KCrSe2 (R-3m): theory against experiment

### Lattice constant a
| source | value | notes |
|---|---|---|
| DFT (PBE) | 3.856 Å | calculated |
| DFT (PBEsol) | 3.793 Å | calculated |
| lab | 3.806 Å | 295 K, powder X-ray diffraction |
| lab | 3.801 Å | single crystal, 100 K, single-crystal X-ray diffraction |
| lab | 3.798 Å | - |

### Net moment
| source | value | notes |
|---|---|---|
| DFT (PBEsol) | 0.75 μB/atom | calculated |
| PBEsol+SOC | 0.75 μB/atom | calculated |
| WC | 0.75 μB/atom | calculated |
| PW91 | 0.75 μB/atom | calculated |
| SCAN | 0.75 μB/atom | calculated |
| DFT-LDA | 0.75 μB/atom | calculated |
| HSE06 hybrid DFT | 0.75 μB/atom | calculated |
| DFT (PBE) | 0.75 μB/atom | calculated |
| r2SCAN meta-GGA | 0.75 μB/atom | calculated |
| lab | 0.6825 μB | saturation moment per atom, in a saturating field, 2 K, vibrating-sample magnetometry |

### Lattice constant c
| source | value | notes |
|---|---|---|
| DFT (PBE) | 22.2 Å | calculated |
| DFT (PBEsol) | 21.86 Å | calculated |
| lab | 22.222 Å | 295 K, powder X-ray diffraction |
| lab | 22.056 Å | single crystal, 100 K, single-crystal X-ray diffraction |